Computed values

Compound, Space group, System, Functional, Remark, Highest zone-center phonon frequency [cm-1], measured
tetragonal MgP2Pb, I-42d, -, PET-OMAD-S (machine-learned potential), without LO-TO splitting, 350, -
monoclinic Cr5Ti, C2/m, -1.6% (010) biaxial strain, r2SCAN meta-GGA, without LO-TO splitting, 377, -
CdGa2Se4, P-42m, on the lattice of ZnGa2Se4, PET-OMAD-S+D3(BJ) (machine-learned potential), without LO-TO splitting, 276, "unstrained CdGa2Se4 (I-4): highest zone-centre phonon 257 cm⁻¹ (single crystal, room-temperature Raman)"
tetragonal CuInSe4Si, I-4, -, r2SCAN meta-GGA, without LO-TO splitting, 415, -
trigonal CSi3, P-3m1, -, GFN1-xTB (tight binding), without LO-TO splitting, 661, -
CuAl3P2Se2, P-4m2, +1% biaxial strain in the (001) plane, r2SCAN meta-GGA, without LO-TO splitting, 446, -
tetragonal Al2Pd3Zn, P4/mmm, -, HSE06 hybrid DFT, without LO-TO splitting, 313, -
monoclinic As2AuGe, C2/m, +3% (100) biaxial strain, DFT (PBEsol), without LO-TO splitting, 224, -